Computed values

Measurements on ZrPdSi (Pnma) find a = 6.59, b = 3.89, c = 7.57 Å (quoted from experiment, on the paper's own axes).
Task: estimate the r2SCAN result for ZrPdSi (Pnma).
Answer: lattice constant a 6.643 Å, unit-cell edge length b 3.893 Å and unit cell dimension c 7.615 Å

Task: estimate the LDA result for HfNb2VN4 (P3m1).
Answer: near-Fermi-level density of states (DOS, window half-width ≈ 0.4 eV) 0.333 states/eV per atom

Task: estimate the HSE06 result for Al5P2As3 (C2).
Answer: minimum nearest-neighbour distance 2.378 Å

Experiment gives undoped CdSnP2 (I-42d) a band gap of 1.23 eV (77 K, direct, A transition, photoluminescence).
Q: What does HISS give for a Mo_Sn center in chalcopyrite cadmium tin phosphide (I-42d) (1 of 8 replaced)?
A: The calculated largest energy gap near the Fermi level is 1.674 eV, the calculated gap between the highest occupied and lowest unoccupied levels is 1.674 eV, the M_tot per cell is 2 μB and the max. atomic spin moment ms is 1.452 μB.

Task: estimate the r2SCAN result for a neutral Ni-on-Al antisite (next to 6 Al, 4 Mo and 2 Ni) in TiMoNi2Al4 (Pmm2) (32-atom cell).
Answer: avg. 1NN radial relaxation around the defect (+ outward, − inward) -0.034 Å and maximum atomic displacement in the host lattice 0.136 Å

Q: What does rev-vdW-DF2 give for a (001)-oriented slab of MoIrAl (~11 Å slab cut parallel to {10-10} of the hexagonal parent structure, with Ru occupying the outermost Al sites)?
A: The near-Fermi-level density of states (DOS, window half-width ≈ 0.2 eV) is 1.163 states/eV per atom, the spin polarization near EF is 1.14 % and the max. atomic spin moment ms is 0.393 μB.

Task: estimate the PBEsol result for a (110) film of Mg4In3Ga2 (about 8 Å thick (on the ordered crystal's own axes), with Hg for the outermost In).
Answer: electron work function 3.81 eV

Task: estimate the r2SCAN result for a Pd_Sn center in Au2AgIn2Sn (P-4m2) (1 of 4 replaced) (remark: doubtful).
Answer: substitution energy E_sub -0.09 eV

Q: What does PBEsol give for a neutral As_In center (site 5 of 6) in In6N4PAs (P3m1) (36 atoms/cell) (remark: doubtful)?
A: The M_tot per cell is 0.234 μB and the max. atomic spin moment ms is 0.040 μB.

Q: What does HISS give for TiNbMo6 (P4/mmm)?
A: The near-Fermi-level density of states (DOS, window half-width ≈ 0.4 eV) is 0.523 states/eV per atom.

Q: What does r2SCAN give for a Bi_Cd center in RbCdZrF7 (Cmcm) (1 of 4 replaced) (remark: doubtful: two programs disagree under PBEsol)?
A: The max. atomic spin moment ms is 0.234 μB.

Task: estimate the optB86b-vdW result for a neutral v_Pb center (next to 7 F) in Pb7F12Cl2 (P-6) (42-site supercell, all Δμ = 0 relative to the elemental phases) (remark: doubtful: it includes the strain energy of another functional's geometry).
Answer: formation energy 6.17 eV

Experimentally, Sr3CuPtO6 (C2/c) has a = 9.31, b = 9.72, c = 6.68 Å (on the paper's own axes).
Task: estimate the r2SCAN result for Sr3CuPtO6 (C2/c) (remark: not the ground state).
Answer: lattice constant a 9.346 Å, unit-cell edge length b 9.742 Å and unit cell dimension c 6.687 Å

Q: What does HSE06 give for Pd2Te3Se (P21)?
A: The calculated gap between the highest occupied and lowest unoccupied levels is 0.000 eV.

Q: What does HSE06 give for a neutral v_Al center in NbPd9Al2 (P4/mmm) (48-site supercell, all Δμ = 0 relative to the elemental phases) (remark: doubtful: it includes the strain energy of another functional's geometry)?
A: The formation energy is 4.09 eV.

Task: estimate the r²SCANh result for SnGeO2 (Pc) (remark: doubtful: it includes the strain energy of another functional's geometry).
Answer: GeO–SnO mixing energy (Pca21 endmembers as reference) -12.21 meV atom⁻¹